## FeMoSi2 (P21), +1% equibiaxial strain in (001)
MACE-MPA-0 (machine-learned potential) results
energy relative to the unstrained cell: 2.293 meV/atom
mean in-plane stress, positive in tension: 2.793 GPa

## TaMnB2 (Amm2), +1.5% equibiaxial strain in (010)
MACE-MPA-0 (machine-learned potential) results
remark: doubtful: it relaxed to a cell whose proportions differ from the given one's by over 8%
energy relative to the unstrained cell: 5.991 meV/atom
mean in-plane stress, positive in tension: 6.470 GPa

## ZrSn3S8, ultrathin sheet, ε_biax = -2.4% in plane
r²SCAN results
electron affinity: 5.7 eV

## Na2MgC2O6 (R-3), under 7.5 GPa
GGA-PBE results
lattice constant a: 4.887 Å
lattice constant c: 15.79 Å
density: 2.904 g/cm³
mean distance to the nearest neighbour: 1.539 Å
shortest distance from Na to its first shell of neighbours: 2.273 Å
longest distance from Na to its first shell of neighbours: 2.273 Å
measured: Na2MgC2O6 (R-3) at ambient pressure: a = 4.938, c = 16.388 Å (298 K, synchrotron powder XRD), density = 2.729 g/cm³ (288 K)

## TiSn2Se6, ultrathin sheet
GGA-PBEsol results
work function: 5.7 eV

## PbTi2ZrS6 (P4/mmm)
GGA-PBEsol results
remark: doubtful
density of states within about 0.2 eV of the Fermi level: 0.640 states/eV per atom

## Hf3Zr4Sn (Pmm2), +1.5% uniaxial strain along [001]
GGA-PBE results
volume: 23 Å³ per atom

## CaPbTi2O6 (P4/mmm)
GGA-PBEsol results
calculated smallest direct gap: 1.539 eV

## LaYAlGaO6 (R3), +3% biaxial strain in (0001), no Poisson relaxation
r²SCAN results
mean electron mass: 0.54 electron masses

## CsN3 (cesium azide) (P4/mmm)
GGA-PBEsol results
bulk modulus: 18 GPa
measured: CsN3 (I4/mcm): bulk modulus = 18 GPa

## Cs2CdSeSO6 (R-3m), R-3m-ordered, unlike-pair fraction 100%
GGA-PBEsol results
volume: 18 Å³ per atom

## SrPbNd4O8 (Amm2)
HSE results
remark: doubtful
calculated band gap: 4.0 eV